DFT results

In experiments on BaCu2GeS4 (P3121), the band gap is 2.47 eV (powder). HSE06 hybrid DFT predicts that BaCu2GeS4 (I222) has a computed band-gap energy of 1.87 eV.

r2SCAN meta-GGA predicts that monoclinic FeCu₂ (P2₁/m) ([100]–[010] shear strain: +3%) (remark: not the ground state) has a magnetic moment of 0.00 μB per atom.

DFT-LDA gives Pb3ZnHg2Te6 (Cmmm) an electronic DOS in a window of about ±0.4 eV centered on the Fermi energy of 0.354 states/eV per atom.

Experiment gives NbO2 (I41/a) a band gap of 0.88 eV. LDA (VWN) predicts that NbO2 (I41/amd) has a computed band-gap energy of 0.00 eV.

rMS-RPBEl gives Ti3CoPt2Si3 (P3m1) a computed band-gap energy of 0.00 eV.

Measurements on MgTa2O6 (P42/mnm) find an optical gap of 4.28 eV (at an unstated temperature, from the absorption edge in transmission, on a single crystal). DFT (PBEsol) gives orthorhombic magnesium tantalate (Cmmm) a computed direct gap E_g,dir of 2.490 eV.

DFT-LDA gives hexagonal Co₅Al (P-62m) (P = 8 GPa) a computed band-gap energy of 0.00 eV.

r2SCAN meta-GGA gives monoclinic Pb₃SnTe₄ (C2/m) ((001)-plane biaxial strain: -0.5%) a distance from tellurium to the furthest atom in its first coordination sphere of 3.276 angstrom and a strain perpendicular to the (001) plane of 0.327 %.

DFT (PBEsol) predicts that trigonal IrCo₅Ni₄ (P3m1) has a cell volume per atom of 11.0 Å^3/atom.

PBEsol+SOC gives Sc2Nb2Fe2SiGe3 (Cm) an electronic DOS in a window of about ±0.2 eV centered on the Fermi energy of 0.709 states/eV per atom.

In the lab, SrHfO3 (orthorhombic perovskite, Pnma) shows a static permittivity of 26.2 (300 K, parallel-plate capacitance). DFT (PBEsol) predicts that tetragonal strontium hafnate has a static ε_r of 34.9.

HSE06 hybrid DFT predicts that orthorhombic BaSrCuO₂F₂ (Cmcm) has a cell volume per atom of 15.7 Å^3/atom.